formula	symmetry	expt.	method	result
Ba4MnSn3O12	Im-3m	-	r2SCAN+U	occupation n_5p per Ba atom 5.9; normalized first moment of the occupied Ba 5p projected density of states about the VBM -10.25 eV; occupation n_3d per Mn atom 4.8; normalized first moment of the occupied Mn 3d projected density of states about the VBM -3.76 eV; occupation n_5s per Sn atom 0.6; normalized first moment of the occupied Sn 5s projected density of states about the VBM -7.01 eV
KRuO4	I41/a	-	DFT-HSE06	theoretical Eg^dir 1.77 eV
La4Pt3Au5	Pm	-	DFT-r2SCAN	elastic modulus c44 33.0 GPa; elastic modulus c55 20.1 GPa; elastic modulus c66 34.3 GPa; elastic modulus c15 0.2 GPa; elastic modulus c25 -0.7 GPa; elastic modulus c35 0.5 GPa
PbTiO3	P21/c	PbTiO3 (P4mm): volume 12.62 Å³/atom (298 K, diffraction)	DFT-r2SCAN	atomic volume 16 A^3/atom